| Compound | Symmetry | System | Functional | Remark | Result | measured |
|---|---|---|---|---|---|---|
| Ag2MgHgAs2S6 | P1 | +1.5% uniaxial strain along [100] | PBEsol | doubtful | hole mass (harmonic mean over directions) 0.896 m_e | - |
| orthorhombic MgGeN2 | Pna21 | +2% uniaxial strain along [010] | PET-OMat-S (machine-learned potential) | - | volume 12 Å³/atom | - |
| body-centered cubic strontium | - | - | TPSS | - | computed band gap 0.0 eV | Sr (phase not stated): band gap = 0 eV (metallic, no gap) |
| sodium metagermanate | Cmc21 | - | PBEsol | - | hole mass (harmonic mean over directions) 3.308 m_e | - |
| Ge4SSe3 | P21 | -2.4% uniaxial strain along [010] | rev-vdW-DF2 | - | longest distance from Ge to its first shell of neighbours 2.631 Å; mean transverse strain 0.746 % | - |
| C-type lutetium disilicate | - | - | MACE-MPA-0 (machine-learned potential) | - | volume 13 Å³/atom | volume = 12.51 Å³/atom (293 K, diffraction) |
| InCr2 | I4/mmm | +3.6% shear strain between [100] and [001] | r2SCAN | - | density of states within about 0.2 eV of the Fermi level 0.789 states/eV per atom; mean Fermi velocity 3.305 10⁵ m/s; energy relative to the unstrained cell 5.670 meV/atom; shear stress 3.481 GPa | - |
| GaAgOS | P3m1 | - | PBEsol | - | density of states within about 0.2 eV of the Fermi level 0.388 states/eV per atom; mean Fermi velocity 2.569 10⁵ m/s | - |
| ordered Sn0.375Ge0.625S0.5Se0.5 | - | two-dimensional structure, +2% biaxial strain in its plane | HSE06 | doubtful | ionization energy 5.1 eV | - |
| zinc-blende cadmium(II) telluride | F-43m | +2.4% uniaxial strain along [111], other dimensions held | PW91 | - | computed smallest direct gap 0.542 eV | unstrained CdTe (F-43m): band gap = 1.45 eV (bulk) |
| SnZrSr2O6 | Amm2 | - | PBE | - | computed smallest direct gap 2.729 eV | - |
| D019 InTi3 | P63/mmc | - | SevenNet-l3i5 (machine-learned potential) | - | formation energy -0.2 eV/atom | - |
| GaSc2Y2N5 | R3m | - | SevenNet-l3i5 (machine-learned potential) | - | formation energy -1.4 eV/atom | - |
| PtLi2O2 | Immm | - | r2SCAN | - | bulk modulus 103 GPa | - |
| ordered Sn0.5Ge0.5S0.25Se0.75 | Pm | - | vdW-DF-cx | - | computed smallest direct gap 0.907 eV | - |
| TaLiTeO6 | Imma | - | r2SCAN | - | density 5.111 g/cm³; mean distance to the nearest neighbour 1.990 Å; lattice constant a 7.210 Å; lattice constant b 7.241 Å; lattice constant c 10.24 Å; mean distance from the Ta site to its 6 nearest neighbours 1.968 Å | - |